Calculations on the (100) surface of Pt$_3$Si (platinum silicide) [No. 62] (11.0 Å slab) with r2SCAN+rVV10 yield a density of states within about 0.2 eV of the Fermi level of 0.425 states/eV per atom.
Calculations on the (100) surface of MgTaGe (magnesium tantalum germanide) [No. 129] (11.9 Å slab) with vdW-DF3-opt2 yield a density of states within about 0.2 eV of the Fermi level of 0.557 states/eV per atom.
Calculations on the (11$\bar{2}$0) surface of Ag-Al compound Ag$_5$Al$_3$ [No. 160] (5.8 Å slab) with DFT (r2SCAN) yield a density of states within about 0.2 eV of the Fermi level of 0.261 states/eV per atom.
With hybrid DFT (HSE06), we obtain for the (11-20) surface of Ti2C [P-3m1] (9.1 Å film) a density of states within about 0.2 eV of the Fermi level of 0.478 states/eV per atom.
With DFT (PBEsol), we obtain for the (100) surface of V8Ir [I4/mmm] (4.4 Å film) a density of states within about 0.2 eV of the Fermi level of 1.842 states/eV per atom.
Calculations on AsP [No. 12] with mBEEF yield a density of states within about 0.2 eV of the Fermi level of 0.136 states/eV per atom.
With HSE03, we obtain for the (110) surface of YbPdBi [F-43m] (11.7 Å film) (remark: doubtful) a density of states within about 0.2 eV of the Fermi level of 0.656 states/eV per atom.
With hybrid DFT (HSE06), we obtain for CrGa$_2$Sb$_2$ (chromium gallium antimonide) [No. 72] a density of states within about 0.2 eV of the Fermi level of 0.099 states/eV per atom, a spin polarisation near the Fermi level of -21.73 % and a largest spin moment on one atom of 2.477 μB. In the lab, CrGa2Sb2 (orthorhombic Iba2) shows an ordered moment of 1.5 μB (ceramic, for Cr, SQUID magnetometry).
Calculations on the (010) surface of MgSc6Cu5 [Cmmm] (13.8 Å film) with BEEF-vdW yield a density of states within about 0.2 eV of the Fermi level of 0.858 states/eV per atom.
Calculations on the (100) surface of Rh-Pt-Cu compound RhPt$_2$Cu$_8$ [No. 12] (12.7 Å slab) with vdW-DF-C09 yield a density of states within about 0.2 eV of the Fermi level of 0.505 states/eV per atom.
Calculations on the (11$\bar{2}$0) surface of Co-Pd compound Co$_5$Pd$_3$ [No. 156] (5.2 Å slab) with HISS (remark: doubtful: the run may have ended in a false, metastable or unconverged electronic or spin state) yield a density of states within about 0.2 eV of the Fermi level of 0.145 states/eV per atom, a spin polarisation near the Fermi level of 48.95 % and a largest spin moment on one atom of 2.404 μB.
Calculations on a (110)-oriented film of Hf-Mn-Rh compound Hf$_2$MnRh (about 9 Å thick, with iron in place of the outermost manganese) with DFT (r2SCAN) yield a density of states within about 0.2 eV of the Fermi level of 0.504 states/eV per atom, a spin polarisation near the Fermi level of -28.05 % and a largest spin moment on one atom of 1.724 μB.
Calculations on the (10$\bar{1}$0) surface of Au-Al compound Au$_5$Al [No. 189] (8.6 Å slab) with DFT (PBEsol) yield a density of states within about 0.2 eV of the Fermi level of 0.330 states/eV per atom.
Calculations on Zr$_3$ZnN (zirconium zinc nitride) [No. 63] with vdW-DF-cx yield a density of states within about 0.2 eV of the Fermi level of 0.674 states/eV per atom.
Calculations on the (10$\bar{1}$1) surface of Ag-Cu-Al compound Ag$_2$CuAl$_2$ [No. 166] (7.4 Å slab) with DFT (r2SCAN) yield a density of states within about 0.2 eV of the Fermi level of 0.345 states/eV per atom.
With hybrid DFT (HSE06), we obtain for the (101) surface of La-Ga compound LaGa$_6$ [No. 125] (11.8 Å slab) a density of states within about 0.2 eV of the Fermi level of 0.230 states/eV per atom.
With vdW-DF-C09, we obtain for the (0001) surface of Rh-Ni compound Rh$_7$Ni$_2$ [No. 162] (12.8 Å slab) a density of states within about 0.2 eV of the Fermi level of 1.684 states/eV per atom, a spin polarisation near the Fermi level of -6.52 % and a largest spin moment on one atom of 0.648 μB.
Calculations on a CCrMoN(11$\bar{2}$0) slab [No. 164] (4.1 Å slab) with DFT-LDA yield a density of states within about 0.2 eV of the Fermi level of 0.780 states/eV per atom.
Calculations on a (110)-oriented film of Mg-Au-In compound MgAuIn (about 9 Å thick, with mercury in place of the outermost gold) with DFT (PBEsol) yield a density of states within about 0.2 eV of the Fermi level of 0.470 states/eV per atom.
Calculations on TiMo$_2$S$_6$ (titanium molybdenum sulfide) [No. 8] with r2SCAN+D3(BJ) yield a density of states within about 0.2 eV of the Fermi level of 0.257 states/eV per atom.
Calculations on a monoclinic Co$_2$NiSe$_4$(001) slab [No. 12] (10.5 Å slab) with DFT (r2SCAN) yield a density of states within about 0.2 eV of the Fermi level of 0.886 states/eV per atom.
With DFT (PBEsol), we obtain for a C$_2$Nb$_4$SSn(11$\bar{2}$0) slab [No. 187] (4.9 Å slab) a density of states within about 0.2 eV of the Fermi level of 0.571 states/eV per atom.
With N12, we obtain for an As$_2$In$_6$N$_3$P(10$\bar{1}$0) slab [No. 157] (17.3 Å slab) a density of states within about 0.2 eV of the Fermi level of 0.063 states/eV per atom.
With PBEsol+SOC, we obtain for the Mn-Co compound Mn$_3$Co$_2$ [No. 15] a density of states within about 0.2 eV of the Fermi level of 1.373 states/eV per atom.
With r2SCAN+rVV10, we obtain for the (110) surface of Mn-Co compound MnCo$_4$ [No. 87] (11.6 Å slab) a density of states within about 0.2 eV of the Fermi level of 0.727 states/eV per atom, a spin polarisation near the Fermi level of -58.73 % and a largest spin moment on one atom of 3.539 μB.
With DFT (PBEsol), we obtain for a (11$\bar{2}$0)-oriented film of AuSnAs (gold tin arsenide) (about 8 Å thick, orientation given in the ordered crystal's axes, with lithium in place of the outermost gold) a density of states within about 0.2 eV of the Fermi level of 0.361 states/eV per atom.
With DFT (r2SCAN), we obtain for the Ba-Pd-Au compound BaPd$_2$Au [No. 166] a density of states within about 0.2 eV of the Fermi level of 0.328 states/eV per atom and a mean Fermi velocity of 8.547 10⁵ m/s.
With DFT (PBEsol), we obtain for the (100) surface of Sr-Pd-Zn-Ga compound SrPdZnGa$_2$ [No. 119] (4.4 Å slab) a density of states within about 0.2 eV of the Fermi level of 0.600 states/eV per atom.
Calculations on the (110) surface of MnAgAl2 [P4/mmm] (7.9 Å film) with DFT (PBEsol) yield a density of states within about 0.2 eV of the Fermi level of 0.598 states/eV per atom and a largest spin moment on one atom of 3.016 μB.
With DFT (r2SCAN), we obtain for the (010) surface of Mo2AsS2 [P21/m] (6.3 Å film) a density of states within about 0.2 eV of the Fermi level of 0.487 states/eV per atom.
Calculations on the (110) surface of Hf-Au-Cu compound Hf$_2$Au$_3$Cu [No. 99] (7.4 Å slab) with hybrid DFT (HSE06) yield a density of states within about 0.2 eV of the Fermi level of 0.373 states/eV per atom.
With WC, we obtain for the (001) surface of Ta-Mo-Co compound Ta$_6$Mo$_5$Co [No. 71] (20.2 Å slab) a density of states within about 0.2 eV of the Fermi level of 0.745 states/eV per atom.